BiSn (Fm-3m, #225) (+2% [110] uniaxial strain) was studied in PBE+D3(BJ) (remark: doubtful: the k-mesh, or the interpolation on it, may be too coarse), where its density of states within about 0.2 eV of the Fermi level equals 0.585 states/eV per atom and its mean Fermi velocity equals 12.70 10⁵ m/s.

Within MACE-MPA-0 (machine-learned potential), tetragonal dimolybdenum boride (I4/mcm, #140) (under biaxial strain of -2% in the (001) plane) is found to have a volume of 11.8 Å³ per atom. Experimentally, unstrained Mo2B (I4/mcm) has a volume of 12.15 Å³/atom (diffraction).

PdAg₂Cu₃Sn₂ (Pm, #6) (-2.4% [100] uniaxial strain) was studied in PBE, where its lattice constant a equals 4.940 Å, its lattice constant b equals 4.630 Å, its lattice constant c equals 5.744 Å, its density equals 9.482 g/cm³, its mean distance to the nearest neighbour equals 2.760 Å and its shortest distance from Pd to its first shell of neighbours equals 2.781 Å.

LiBaBiTeO₆ (F-43m, #216) was studied in SevenNet-l3i5 (machine-learned potential), where its volume equals 13.1 Å³ per atom.

Within vdW-DF, Mo₃VS₈ (Imm2, #44) (remark: doubtful: it includes the strain energy of another functional's geometry) is found to have a formation energy of -0.96 eV per atom.

IrRhCo₂ (Cm, #8) (uniaxially strained by +2% along [010], zero transverse strain) was studied in WC, where its net magnetic moment equals 0.66 μB per atom.

Within revPBE+D3(BJ), orthorhombic tridymite (silica) (C222₁, #20) (+4.5% [010] uniaxial strain) is found to have a volume of 13.4 Å³ per atom. Experimentally, unstrained SiO2 (C2221) has a volume of 15.08 Å³/atom (diffraction).

SnC (tin carbide) (R3m, #160) (under biaxial strain of +0.75% in the (0001) plane) was studied in PBE, where its volume equals 16.6 Å³ per atom.

CuSbF₄ (Cmmm, #65) was studied in LAK (remark: doubtful), where its density of states within about 0.2 eV of the Fermi level equals 0.376 states/eV per atom.

Within r2SCAN+rVV10, BaPbHf₂O₆ (P4/mmm, #123) (5 GPa) is found to have a mean electron effective mass of 0.79 electron masses.

Within HSE06@PBE, rutile germanium dioxide (P4₂/mnm, #136) (initial structure: rutile) is found to have a calculated smallest direct gap of 2.956 eV. Experimentally, GeO2 (P42/mnm) has a band gap of 4.68 eV (rutile).

Within optB88-vdW, fluorite-type yttrium dihydride is found to have an elastic constant C44 of 72.14 GPa, a Poisson's ratio (Hill average) of 0.248, a longitudinal speed of sound in a polycrystal of 6.154 km/s, a transverse speed of sound in a polycrystal of 3.561 km/s and an elastic Debye temperature of 521.1 K. Experiment gives it a Debye temperature of 537 K.

ZrSi (zirconium monosilicide) (Cmmm, #65) was studied in PBEsol, where its density equals 5.654 g/cm³, its mean distance to the nearest neighbour equals 2.738 Å, its lattice constant a equals 3.893 Å, its lattice constant b equals 4.675 Å, its lattice constant c equals 3.850 Å and its mean distance from the Zr site to its 12 nearest neighbours equals 2.936 Å. When ZrSi (phase not stated) is measured, the density is 5.5 g/cm³.

Within PBEsol, Na₃LiBr₄ (P-43m, #215) is found to have a bulk modulus of 16 GPa.

CdMgO₂ (P4/nmm, #129) was studied in rev-vdW-DF2, where its density of states within about 0.2 eV of the Fermi level equals 0.125 states/eV per atom.

CuGaSiO₄ (Cc, #9) (under biaxial strain of -0.5% in the (001) plane) was studied in HSE06, where its calculated smallest direct gap equals 2.265 eV.